Formula & Symmetry & Functional & Bulk modulus B$_0$ [GPa] & observed \\
\hline
tetragonal OsReLaSi$_2$ & I-4m2 & r2SCAN meta-GGA & 133 & - \\
tetragonal AlW$_2$GeSi$_2$ & P4mm & r2SCAN meta-GGA & 207 & - \\
rhombohedral WTi$_4$C$_4$N & R-3m & r2SCAN meta-GGA & 294 & - \\
orthorhombic SnY$_{14}$Li$_2$Si$_{15}$ & Pmm2 & r2SCAN meta-GGA & 85 & - \\
triclinic GeAs$_2$O$_7$ & P-1 & r2SCAN+rVV10 & 71 & - \\
orthorhombic Ba$_3$O$_4$ & Cmcm & r2SCAN meta-GGA & 65 & - \\
hexagonal BeTa$_3$B$_5$ & P-62m & r2SCAN meta-GGA & 296 & - \\
Ta3W2Ni4 & P4/mmm & r2SCAN meta-GGA & 250 & - \\
cubic SnSe$_2$O$_6$ & Pa-3 & r2SCAN+rVV10 & 45 & - \\
monoclinic CuLiO$_2$ & P2$_1$/c & r2SCAN+U & 90 & - \\
cubic PtSi$_2$ & Fm-3m & r2SCAN meta-GGA & 168 & - \\
orthorhombic Pt$_3$Ta & Pmmn & r2SCAN meta-GGA & 285 & - \\
monoclinic VTiGeSi$_3$ & C2 & DFT (PBEsol) & 160 & - \\
tetragonal AlZr$_2$Sc & I4/mmm & r2SCAN meta-GGA & 85 & - \\
orthorhombic IrTbSi & Pnma & DFT (PBEsol) & 155 & - \\
trigonal Ti$_4$Cd$_2$Mg$_6$O$_7$ & P-3m1 & r2SCAN meta-GGA & 141 & - \\
triclinic Sc$_3$Ge$_6$SbTe$_{12}$ & P-1 & r2SCAN meta-GGA & 31 & - \\
hexagonal AlRe$_3$Hf$_2$ & P6$_3$/mmc & r2SCAN meta-GGA & 236 & - \\
rhombohedral InScSe$_2$ & R-3m & r2SCAN+rVV10 & 48 & - \\
triclinic V$_{19}$TiO$_{20}$ & P-1 & r2SCAN+U & 185 & - \\
cubic perovskite TaSrO$_3$ & - & r2SCAN meta-GGA & 201 & - \\
trigonal Zr$_3$AsN$_3$ & P-31m & r2SCAN meta-GGA & 139 & - \\
triclinic Zr$_{31}$CrO$_{15}$N$_{33}$ & P1 & r2SCAN meta-GGA & 206 & - \\
hexagonal V$_2$RbCsF$_6$ & P6$_3$/mmc & r2SCAN+U & 36 & - \\
monoclinic Mg$_4$Li$_3$NaSb$_4$O$_{16}$ & C2 & r2SCAN meta-GGA & 109 & - \\
cubic Ni$_{20}$Fe$_3$B$_6$ & Fm-3m & r2SCAN meta-GGA & 242 & - \\
tetragonal NiVB$_3$ & I4$_1$/amd & r2SCAN meta-GGA & 290 & - \\
monoclinic In$_2$C$_3$N$_6$ & C2/m & r2SCAN+rVV10 & 67 & - \\
hexagonal BAs & P6$_3$mc & r2SCAN+rVV10 & 144 & BAs (zinc blende, F-43m): bulk modulus 148 GPa \\
SbAsTe3 & C2/m & r2SCAN+rVV10 & 26 & - \\
tetragonal V$_2$Mg$_3$O$_8$ & I-4 & r2SCAN+U & 116 & - \\
Sb4SiTe7 & P-3m1 & r2SCAN+D4 & 30 & - \\